DFT results

Task: estimate the r2SCAN+U result for BaPuTi2O6 (P4/mmm).
Answer: atomic volume 12.4 A^3/atom

Task: estimate the DFT-r2SCAN result for V3Ru3Si2 (R3m).
Answer: atomic volume 12.8 A^3/atom

Task: estimate the DFT-r2SCAN result for Y5Co2Cu (I4/mcm).
Answer: atomic volume 23.5 A^3/atom

Q: What does DFT-r2SCAN give for Ca2TmPaO6 (R3)?
A: The atomic volume is 14.6 A^3/atom.

Task: estimate the DFT-r2SCAN result for Sc3Mg3PdPt2 (P-62m).
Answer: atomic volume 18.9 A^3/atom

Task: estimate the r2SCAN+U result for KCo(CO3)(PO4) (P-1).
Answer: atomic volume 12.2 A^3/atom

Task: estimate the DFT-r2SCAN result for Na14Mg2O9 (P-3).
Answer: atomic volume 13.8 A^3/atom

Task: estimate the DFT-r2SCAN result for LiRh(CO3)2 (R-3).
Answer: atomic volume 9.1 A^3/atom

Q: What does DFT-r2SCAN give for PdCuZnAl (F-43m)?
A: The atomic volume is 13.4 A^3/atom.

Task: estimate the r2SCAN+U result for CaMg14VO16 (Pmmm).
Answer: atomic volume 9.7 A^3/atom

Q: What does DFT-r2SCAN give for Na5Ti2S6 (C2/c)?
A: The atomic volume is 24.2 A^3/atom.

In experiments on CsPuP2S7 (P21/c), the volume is 26.00 Å³/atom (diffraction).
Task: estimate the r2SCAN+rVV10 result for CsPuP2S7 (P21/c).
Answer: atomic volume 26.0 A^3/atom

Task: estimate the r2SCAN+rVV10 result for C10H10N4O (P-1).
Answer: atomic volume 8.8 A^3/atom

Task: estimate the DFT-r2SCAN result for TiZnSb (P4/nmm).
Answer: atomic volume 19.1 A^3/atom

Task: estimate the r2SCAN+rVV10 result for PuHBr4 (P-1).
Answer: atomic volume 30.5 A^3/atom

Q: What does DFT-r2SCAN give for Ca2CoAuN (P4/mmm)?
A: The atomic volume is 17.9 A^3/atom.